Crystal & Symmetry & Case & measured & Theory & Remark & Result \\
\hline
ZnMgO2 & P-3m1 & - & - & PET-OMat-S (machine-learned potential) & - & orientation-averaged phonon thermal conductivity at 300 K 5.272 W/(m K); κL perpendicular to c at 300 K 5.830 W/(m K); κL along the c axis at 300 K 4.155 W/(m K); mean κ_lat of the monoisotopic crystal at T = 300 K 5.354 W/(m K) \\
GaAl3N4 & Pm-3m & - & - & r²SCAN & - & orientation-averaged phonon thermal conductivity at 300 K 36.24 W/(m K); mean κ_lat of the monoisotopic crystal at T = 300 K 36.58 W/(m K) \\
α-cristobalite GeO2 & P41212 & - & GeO2 (P42/mnm): thermal conductivity 52.9 W/(m K) (film, 1100 nm, along c, 300 K, time-domain thermoreflectance) & GGA-PBEsol & doubtful & orientation-averaged phonon thermal conductivity at 300 K 5.664 W/(m K); κL along the c axis at 300 K 7.696 W/(m K); mean κ_lat of the monoisotopic crystal at T = 300 K 5.702 W/(m K) \\
MgZn2O3 & I4/mmm & - & - & PET-MAD-S 1.6 (machine-learned potential) & - & orientation-averaged phonon thermal conductivity at 300 K 13.12 W/(m K); κL perpendicular to c at 300 K 14.30 W/(m K); mean κ_lat of the monoisotopic crystal at T = 300 K 13.33 W/(m K) \\
CuSiBiS & R3m & - & - & r²SCAN & doubtful & orientation-averaged phonon thermal conductivity at 300 K 8.091 W/(m K); κL along the c axis at 300 K 3.894 W/(m K); mean κ_lat of the monoisotopic crystal at T = 300 K 8.202 W/(m K) \\
Mg3Cd3S4Te2 & P3m1 & - & - & r²SCAN & doubtful & orientation-averaged phonon thermal conductivity at 300 K 5.782 W/(m K); κL along the c axis at 300 K 3.822 W/(m K); mean κ_lat of the monoisotopic crystal at T = 300 K 5.947 W/(m K) \\
beryllium oxide (BeO) & I4/m & +4.5% equibiaxial strain in (001) & unstrained BeO (P63mc): thermal conductivity 272 W/(m K) (ceramic, 300 K, 2% porosity); unstrained BeO (bromellite, P63mc): thermal conductivity 370 W/(m K) (in the basal plane); unstrained BeO (wurtzite, P63mc): thermal conductivity 250 W/(m K) (ceramic) & PET-MAD-S 1.6+D3(BJ) (machine-learned potential) & - & orientation-averaged phonon thermal conductivity at 300 K 58.38 W/(m K); κL perpendicular to c at 300 K 45.66 W/(m K); κL along the c axis at 300 K 83.84 W/(m K); mean κ_lat of the monoisotopic crystal at T = 300 K 58.49 W/(m K) \\
AlN & F-43m & -0.75% uniaxial strain along [111] & AlN (P63mc): thermal conductivity 2.5 W/(cm K) (single crystal, 300 K, grown by sublimation); unstrained AlN (P63mc): thermal conductivity 180 W/(m K) (substrate ceramic); unstrained AlN (wurtzite, P63mc): thermal conductivity 180 W/(m K) (ceramic) & PET-OMat-S (machine-learned potential) & - & orientation-averaged phonon thermal conductivity at 300 K 282.2 W/(m K); κL perpendicular to c at 300 K 279.6 W/(m K); κL along the c axis at 300 K 287.2 W/(m K); mean κ_lat of the monoisotopic crystal at T = 300 K 282.6 W/(m K) \\
spinel MgIn2O4 & Fd-3m & - & - & PET-MAD-S 1.6 (machine-learned potential) & - & orientation-averaged phonon thermal conductivity at 300 K 24.59 W/(m K); mean κ_lat of the monoisotopic crystal at T = 300 K 24.70 W/(m K) \\
rock-salt calcium telluride & Fm-3m & -3.6% equibiaxial strain in (001) & - & PET-OMat-S (machine-learned potential) & - & orientation-averaged phonon thermal conductivity at 300 K 13.13 W/(m K); κL perpendicular to c at 300 K 15.48 W/(m K); κL along the c axis at 300 K 8.422 W/(m K); mean κ_lat of the monoisotopic crystal at T = 300 K 13.72 W/(m K) \\
Mg2Cd3S5 & I-4m2 & - & - & PET-OMAD-S (machine-learned potential) & - & orientation-averaged phonon thermal conductivity at 300 K 8.088 W/(m K); κL perpendicular to c at 300 K 9.434 W/(m K); mean κ_lat of the monoisotopic crystal at T = 300 K 8.280 W/(m K) \\
AgBa2O2Cl & R-3m & - & - & PET-MAD-S 1.6 (machine-learned potential) & - & orientation-averaged phonon thermal conductivity at 300 K 3.054 W/(m K); κL perpendicular to c at 300 K 3.365 W/(m K); κL along the c axis at 300 K 2.431 W/(m K); mean κ_lat of the monoisotopic crystal at T = 300 K 3.072 W/(m K) \\
CuAu-ordered GaInP2 & - & 1/1 superlattice & - & r²SCAN & doubtful & orientation-averaged phonon thermal conductivity at 300 K 60.48 W/(m K); mean κ_lat of the monoisotopic crystal at T = 300 K 62.67 W/(m K) \\
2H-tungsten disulfide & P63/mmc & P = 2 GPa & WS2 (P63/mmc) at ambient pressure: thermal conductivity 53 W/(m K) (bilayer), thermal conductivity 124 W/(m K) (in the basal plane, 295 K), thermal conductivity 1.7 W/(m K) (along c, 295 K) & PET-OMat-S+D3(BJ) (machine-learned potential) & - & orientation-averaged phonon thermal conductivity at 300 K 129.7 W/(m K); κL perpendicular to c at 300 K 191.6 W/(m K); κL along the c axis at 300 K 5.891 W/(m K); mean κ_lat of the monoisotopic crystal at T = 300 K 182.8 W/(m K) \\
MgTe & Fm-3m & at 1 GPa & - & PET-OMat-S (machine-learned potential) & - & orientation-averaged phonon thermal conductivity at 300 K 5.391 W/(m K); mean κ_lat of the monoisotopic crystal at T = 300 K 5.501 W/(m K) \\
rhombohedral aluminum carbide & - & [11-20] axis strained uniaxially by +1.2% & - & PET-OMAD-S (machine-learned potential) & - & orientation-averaged phonon thermal conductivity at 300 K 19.72 W/(m K); κL perpendicular to c at 300 K 20.91 W/(m K); κL along the c axis at 300 K 17.34 W/(m K); mean κ_lat of the monoisotopic crystal at T = 300 K 19.76 W/(m K) \\
AlGaAsSb & Pmm2 & P = 4.5 GPa & - & r²SCAN & - & orientation-averaged phonon thermal conductivity at 300 K 39.01 W/(m K); mean κ_lat of the monoisotopic crystal at T = 300 K 39.75 W/(m K) \\
Mg2SeS & Pmc21 & - & - & PET-OMat-S (machine-learned potential) & - & orientation-averaged phonon thermal conductivity at 300 K 12.03 W/(m K); mean κ_lat of the monoisotopic crystal at T = 300 K 12.65 W/(m K) \\
GaAlN2 & P3m1 & 1/1 superlattice & - & PET-OMat-S+D3(BJ) (machine-learned potential) & - & orientation-averaged phonon thermal conductivity at 300 K 178.5 W/(m K); κL perpendicular to c at 300 K 200.2 W/(m K); κL along the c axis at 300 K 135.1 W/(m K); mean κ_lat of the monoisotopic crystal at T = 300 K 193.2 W/(m K) \\
SbNO & Cc & - & - & PET-OMAD-S (machine-learned potential) & - & orientation-averaged phonon thermal conductivity at 300 K 5.469 W/(m K); mean κ_lat of the monoisotopic crystal at T = 300 K 5.482 W/(m K) \\
Al3NPAs & Imm2 & +0.5% uniaxial strain along [010] & - & PET-OMat-S (machine-learned potential) & - & orientation-averaged phonon thermal conductivity at 300 K 20.98 W/(m K); mean κ_lat of the monoisotopic crystal at T = 300 K 20.98 W/(m K) \\
Zn3MgO4 & Cmmm & - & - & PET-OMat-S (machine-learned potential) & - & orientation-averaged phonon thermal conductivity at 300 K 5.729 W/(m K); mean κ_lat of the monoisotopic crystal at T = 300 K 5.778 W/(m K) \\
gallium nitride (GaN) & P42/mnm & P = 4 GPa & GaN (P63mc): thermal conductivity 2 W/(cm K) (single crystal, 1e+18 carriers per cm³, in the basal plane, 298 K, n-type, laser flash); GaN (P63mc) at ambient pressure: thermal conductivity 2 W/(cm K) (approximate), thermal conductivity 200 W/(m K) (along c) & r²SCAN & - & orientation-averaged phonon thermal conductivity at 300 K 157.3 W/(m K); κL perpendicular to c at 300 K 142.4 W/(m K); κL along the c axis at 300 K 187.1 W/(m K); mean κ_lat of the monoisotopic crystal at T = 300 K 171.4 W/(m K) \\
NaGeP & P63mc & - & - & r²SCAN & - & orientation-averaged phonon thermal conductivity at 300 K 6.314 W/(m K); κL perpendicular to c at 300 K 8.244 W/(m K); κL along the c axis at 300 K 2.454 W/(m K); mean κ_lat of the monoisotopic crystal at T = 300 K 6.698 W/(m K) \\
YInSTe & R3m & - & - & r²SCAN & doubtful: two programs disagree under PBEsol & orientation-averaged phonon thermal conductivity at 300 K 1.340 W/(m K); κL perpendicular to c at 300 K 1.638 W/(m K); mean κ_lat of the monoisotopic crystal at T = 300 K 1.346 W/(m K) \\
AlGaIn2P4 & Amm2 & - & - & PET-OMAD-S (machine-learned potential) & - & orientation-averaged phonon thermal conductivity at 300 K 31.97 W/(m K); mean κ_lat of the monoisotopic crystal at T = 300 K 32.32 W/(m K) \\
GaInN2 & P3m1 & P = 3 GPa & - & PET-OMAD-S (machine-learned potential) & - & orientation-averaged phonon thermal conductivity at 300 K 76.22 W/(m K); κL perpendicular to c at 300 K 81.11 W/(m K); κL along the c axis at 300 K 66.45 W/(m K); mean κ_lat of the monoisotopic crystal at T = 300 K 79.91 W/(m K) \\
rock-salt sodium chloride & - & - & thermal conductivity 6.49 W/(m K) (cubic, single crystal, 298 K) & GGA-PBEsol & - & orientation-averaged phonon thermal conductivity at 300 K 5.550 W/(m K); mean κ_lat of the monoisotopic crystal at T = 300 K 5.658 W/(m K) \\
WAl2O6 & P-31m & P = 5 GPa & - & PET-MAD-S 1.6 (machine-learned potential) & - & orientation-averaged phonon thermal conductivity at 300 K 25.91 W/(m K); κL perpendicular to c at 300 K 24.79 W/(m K); κL along the c axis at 300 K 28.16 W/(m K); mean κ_lat of the monoisotopic crystal at T = 300 K 26.21 W/(m K) \\
Mg4ZnO5 & I4/mmm & - & - & r²SCAN & - & orientation-averaged phonon thermal conductivity at 300 K 22.23 W/(m K); κL perpendicular to c at 300 K 24.93 W/(m K); mean κ_lat of the monoisotopic crystal at T = 300 K 23.29 W/(m K) \\
VLa2AsO8 & I-4m2 & - & - & r²SCAN & - & orientation-averaged phonon thermal conductivity at 300 K 7.773 W/(m K); κL perpendicular to c at 300 K 6.888 W/(m K); κL along the c axis at 300 K 9.543 W/(m K); mean κ_lat of the monoisotopic crystal at T = 300 K 7.778 W/(m K) \\
zircon-type yttrium orthovanadate & - & - & thermal conductivity 7 W/(m K) (single crystal, along a, undoped, approximate literature average), thermal conductivity 8.9 W/(m K) (in the basal plane, 295 K, quasi-one-dimensional flash method), thermal conductivity 9.5 W/(m K) (single crystal, along c, undoped, approximate literature average) & PET-OMat-S (machine-learned potential) & - & orientation-averaged phonon thermal conductivity at 300 K 7.012 W/(m K); κL perpendicular to c at 300 K 5.860 W/(m K); κL along the c axis at 300 K 9.316 W/(m K); mean κ_lat of the monoisotopic crystal at T = 300 K 7.024 W/(m K) \\